Computed values

Formula	Space group	System	Theory	Remark	Result	measured
GaNaGe	P6_3/mmc, #194	constrained to the NaGaSi lattice	HSE06	-	average nearest-neighbour interatomic distance 2.696 Å; ⟨d_NN⟩ (Ge site, 3-fold coordination) 2.374 Å	-
Al2Ru3Mo	P4/mmm, #123	constrained to the MoRu3Si2 lattice	HSE06	without LO-TO splitting	ω_max(Γ) 368 cm⁻¹	-
Al3RhIr2Zr3	P-62m, #189	-	TM	-	DOS near E_F (about ±0.2 eV) 0.521 states/eV per atom	-
TlWOBr4	C2/m, #12	-	rVV10	-	DOS near E_F (about ±0.2 eV) 0.906 states/eV per atom; shear modulus (VRH average) 19.24 GPa; VRH-averaged elastic modulus E 48.23 GPa; Poisson's ratio ν_H in the Hill approximation 0.253	-
Sc3LuS3O4	Amm2, #38	-	MACE-MPA-0+D3(BJ) (machine-learned potential)	-	Debye characteristic temperature from elastic data 394.7 K	-
Na3SrCa2AsSb2	Amm2	-	r2SCAN	-	V/N 28 A^3/atom	-
FeSi	Pm-3m	-	LDA	without LO-TO splitting	ω_max(Γ) 333 cm⁻¹	FeSi (cubic B20, P213): highest zone-centre phonon = 454 cm⁻¹ (single crystal, 4 K, far-infrared reflectivity)
NbAu3SeTe3	R3m, #160	-	HSE06	-	calculated VBM–CBM gap 1.5 eV	-
InB3Sb2As2	R3m	-	r2SCAN	-	V/N 19 A^3/atom	-
SnCl2	C2/m, #12	+2.4% (100) biaxial strain, out-of-plane dimension fixed	rVV10	-	lowest ω_opt(Γ) (< 0 if imaginary) -31.26 cm⁻¹	-
YLi3As2	P-3m1, #164	-	PET-OMat-S (machine-learned potential)	-	B_0 56 GPa	-
Li2YSbTe2Se2	P2/m	-	r2SCAN	-	hole effective mass (harmonic mean over directions) 0.273 m₀; largest normal-mode wavenumber at the simulation cell's Brillouin-zone center 290.5 cm⁻¹	-